Computed values

1. zinc-blende SnGe, -1.5% (110) biaxial strain: PBEsol V/N 28 Å³ per atom
2. monoclinic Si (elemental silicon) [P2₁/m], P = 6 GPa: PBEsol V/N 19 Å³ per atom; vs measured: Si (Fd-3m) at ambient pressure: volume 20.02 Å³/atom (298 K, diffraction)
3. tetragonal Fe₃N₂ [I4/mmm], +1.5% strain applied along the [100] axis: r²SCAN (remark: not the ground state; doubtful: the cells may be in different spin or electronic states, so their differences needn't come from the stated change) V/N 10 Å³ per atom
4. hexagonal BaRuTe [P6̄m2]: PET-OMat-S (machine-learned potential) V/N 30 Å³ per atom
5. Cs2KRhCl6 [Fm-3m]: PBEsol V/N 29 Å³ per atom
6. tetragonal Ca₄ZnAg [I422]: PBEsol V/N 30 Å³ per atom
7. tetragonal Nb₂Zn [I4/mcm]: r2SCAN+D3(BJ)-ATM V/N 17 Å³ per atom
8. InGa2Sb3 [P63mc]: LDA V/N 30 Å³ per atom
9. tetragonal AlP (aluminum monophosphide) [P4₂/mnm]: GFN1-xTB (tight binding) V/N 23 Å³ per atom
10. orthorhombic LiRh₂Ge [Immm]: PET-MAD-S 1.6 (machine-learned potential) V/N 13 Å³ per atom
11. beta-krypton(II) fluoride: rVV10 V/N 20 Å³ per atom
12. tetragonal CaCdF₄ [P4/mmm]: AM05 V/N 13 Å³ per atom
13. rhombohedral LiCuF₂ [R3̄m]: PBEsol V/N 10 Å³ per atom
14. monoclinic NiGa₂S₄ (nickel thiogallate) [C2/m]: BEEF-vdW V/N 21 Å³ per atom
15. triclinic K₂SnSe₃ [P1̄]: r²SCAN V/N 34 Å³ per atom
16. orthorhombic VIr: LDA V/N 13 Å³ per atom; vs measured: volume 13.67 Å³/atom (diffraction)
17. In2S2Te [I41md]: r2SCAN+D3(BJ) V/N 31 Å³ per atom
18. Na3Tl2InO6 [C2/m]: PBEsol V/N 13 Å³ per atom
19. rhombohedral NaPSe₂ [R3̄m]: r²SCAN V/N 22 Å³ per atom
20. tetragonal Ta₄AlW₅ [P4/mmm]: SevenNet-0 (machine-learned potential) V/N 17 Å³ per atom
21. orthorhombic Hf₃ZrC₂N₂ [Pmm2]: r²SCAN V/N 12 Å³ per atom
22. tetragonal Sb₂O₂Se [I4/mmm]: BEEF-vdW V/N 18 Å³ per atom
23. tetragonal Mg₂AuAg [P4/mmm]: OFR2 V/N 17 Å³ per atom
24. MgGeZn3O5 [Imm2]: SOGGA V/N 13 Å³ per atom
25. Hf2GaN [R3m], at 2.5 GPa: HSE06 V/N 15 Å³ per atom
26. CuNiGe3O8 [Cm], -1.5% biaxial strain in the (100) plane: PBEsol V/N 10 Å³ per atom
27. tetragonal V₃Mo₅ [P4/mmm], P = 4 GPa: r²SCAN V/N 14 Å³ per atom
28. orthorhombic Sc₂CuRh₃Si₄ [C222]: PBEsol V/N 15 Å³ per atom
29. trigonal Hf₂SnS₆ [P3̄m1], P = 1 GPa: r2SCAN+D3(BJ) V/N 22 Å³ per atom
30. hexagonal WMo₂Se₂Te₄ [P6̄m2]: r2SCAN+rVV10 V/N 25 Å³ per atom
31. B1 scandium monoselenide, -1% (001) biaxial strain: PBEsol V/N 19 Å³ per atom; vs measured: unstrained ScSe (Fm-3m): volume 20.09 Å³/atom (diffraction)
32. Al4SiGe3O14 [R-3m]: PBEsol V/N 9 Å³ per atom